Computed values

Rb6SeTe2 (Immm, orthorhombic); PET-OMAD-S (machine-learned potential); shear modulus (Hill average) 6.51 GPa; Young's modulus (Hill average) 16.82 GPa; highest zone-centre vibration of the computed cell 98.03 cm⁻¹; energy of mixing from Rb2Se and Rb2Te in the Fm-3m structure 4.421 meV/atom; Poisson's ratio (Hill average) 0.291; longitudinal speed of sound in a polycrystal 2.583 km/s
wurtzite BP (P63mc), at 3 GPa; vdW-DF-cx; lowest optical phonon at the zone centre (negative if imaginary) 203.5 cm⁻¹
rock-salt TaC (Fm-3m), -1.6% biaxial strain in the (001) plane; DFT-PBE; density of states within about 0.2 eV of the Fermi level 0.312 states/eV per atom; mean Fermi velocity 9.591 10⁵ m/s; energy relative to the unstrained cell 15.21 meV/atom; mean in-plane stress, positive in tension -13.84 GPa
hcp hafnium metal, at 4 gigapascals; DFT-PBEsol; change in volume -3.286 %
Hf2TiNbN4 (I-4m2); DFT-PBEsol; lattice constant a 4.413 Å; lattice constant c 8.806 Å; density 10.73 g/cm³; mean distance to the nearest neighbour 2.185 Å
YAlN2 (P3m1), at 6 GPa; PET-OMAD-S (machine-learned potential); volume 13.5 Å³/atom
1T-palladium ditelluride, at 2 gigapascals; DFT-PBEsol; resistivity at 300 K 15.5 μΩ cm [experiment: PdTe2 (CdI2 type, P-3m1) at ambient pressure: resistivity 60 μΩ cm (ceramic, 300 K, electrical resistivity)]
AlB2-type zirconium boride (P6/mmm, hexagonal); DFT-PBE; formation energy -1.03 eV/atom [experiment: formation enthalpy -322.6 kJ/mol (C32, 298 K)]
NiW3 (Pm-3m, cubic); revPBE; density of states within about 0.2 eV of the Fermi level 0.815 states/eV per atom; mean Fermi velocity 5.070 10⁵ m/s
Mo (molybdenum), at 10 gigapascals; DFT-r2SCAN; volume 15.1 Å³/atom [experiment: Mo (Im-3m) at ambient pressure: volume 15.58 Å³/atom (diffraction)]
PtSiW (F-43m, cubic); DFT-PBEsol; density 13.31 g/cm³; mean distance to the nearest neighbour 2.545 Å; lattice constant a 5.878 Å; mean distance from the Pt site to its 8 nearest neighbours 2.545 Å
AgCuIrRh (P3m1, trigonal); DFT-r2SCAN; formation energy 0.16 eV/atom
KLiI2 (P4/mmm); PET-OMAD-S (machine-learned potential) (remark: doubtful: the cell and its end members may not have kept one structure); energy of mixing from KI and LiI in the Fm-3m structure 100.9 meV/atom
Os (P63/mmc), at 1.5 GPa; DFT-r2SCAN; volume 14.0 Å³/atom [experiment: Os (P63/mmc) at ambient pressure: volume 13.99 Å³/atom (diffraction)]
Heusler InMgNi2; DFT-PBEsol; bulk modulus 122 GPa
antifluorite dimagnesium silicide, +1.2% uniaxial strain parallel to [111]; HSE03; theoretical smallest direct gap 2.307 eV [experiment: unstrained Mg2Si (Fm-3m): smallest direct gap 2.17 eV (roughly, at 77 K, by reflectivity)]
Li (Im-3m), -4.5% biaxial strain in the (001) plane; PET-MAD-S 1.6 (machine-learned potential); energy relative to the unstrained cell -0.248 meV/atom; mean in-plane stress, positive in tension 0.235 GPa
CuRu (P-6m2, hexagonal); DFT-PBEsol (remark: doubtful); resistivity at 300 K 14.9 μΩ cm
LuNbO4 (lutetium orthoniobate) (I4_1/amd, tetragonal); DFT (LDA); formation energy -3.39 eV/atom
B1 barium monoselenide, at 8 gigapascals; DFT-PBEsol (remark: without LO-TO splitting); highest zone-center phonon 142 cm-1 [experiment: BaSe (Fm-3m) at ambient pressure: highest zone-centre phonon 100 cm⁻¹ (infrared reflection TO mode)]
hexagonal close-packed rhenium, +2.4% (0001) biaxial strain, out-of-plane dimension fixed; EAM (force field); lowest optical phonon at the zone centre (negative if imaginary) 131.2 cm⁻¹
D019 SnTi3; DFT-r2SCAN; density of states within about 0.2 eV of the Fermi level 0.971 states/eV per atom
Si2CSn (Fmm2), +1% uniaxial strain along [001]; DFT-PBE; energy relative to the unstrained cell 0.832 meV/atom; uniaxial stress, positive in tension 1.430 GPa
GeLiTl (F-43m, cubic); vdW-DF-cx; density of states within about 0.2 eV of the Fermi level 0.135 states/eV per atom
LuCo3B2 (P6/mmm); DFT (LDA); volume 10.0 Å³/atom [experiment: volume 10.77 Å³/atom (diffraction)]
AlCu2Ti (P2/m, monoclinic), constrained to the NiCu2Al lattice; DFT-PBEsol; density of states within about 0.2 eV of the Fermi level 0.697 states/eV per atom
PbS2Zn (P6_3mc, hexagonal); DFT-PBEsol; volume 25.5 Å³/atom
ordered In0.5Al0.5P (P-4m2, tetragonal); PBEsol on HSE06 bands with spin–orbit coupling; hole mobility at 300 K (in the basal plane) 185.9 cm²/(V s); hole mobility at 300 K (along c) 178.4 cm²/(V s); hole mobility at 300 K (in the strained plane, on average) 182.2 cm²/(V s); hole mobility at 300 K (normal to the strained plane) 185.9 cm²/(V s)
zinc-blende aluminum monophosphide (F-43m, cubic), strained +2.25% in shear between [001] and [110]; DFT-HSE06; theoretical smallest direct gap 4.040 eV [experiment: unstrained AlP (zincblende, F-43m): smallest direct gap 3.62 eV (298 K)]
ordered Na1.5Li0.5Te (Pn-3m, cubic); DFT-PBEsol; hole mass (harmonic mean over directions) 0.591 m_e; shear modulus (Hill average) 10.37 GPa; Young's modulus (Hill average) 26.82 GPa; highest zone-centre vibration of the computed cell 247.2 cm⁻¹; energy of mixing from Li2Te and Na2Te in the Fm-3m structure 37.17 meV/atom; Poisson's ratio (Hill average) 0.293
rock-salt sodium fluoride (Fm-3m, cubic), (001) plane strained biaxially by -0.5%; DFT-PBEsol; density 2.804 g/cm³; mean distance to the nearest neighbour 2.311 Å; shortest distance from F to its first shell of neighbours 2.311 Å; longest distance from F to its first shell of neighbours 2.328 Å; strain normal to the (001) plane 0.214 % [experiment: unstrained NaF (villiaumite, Fm-3m): density 2.78 g/cm³]
Al3BN4 (P-43m, cubic); DFT-PBEsol; shear modulus (Hill average) 145.3 GPa; Young's modulus (Hill average) 360.5 GPa; highest zone-centre vibration of the computed cell 759.5 cm⁻¹; energy of mixing from BN and AlN in the F-43m structure 214.9 meV/atom; Poisson's ratio (Hill average) 0.240; Vickers hardness (empirical estimate) 21.94 GPa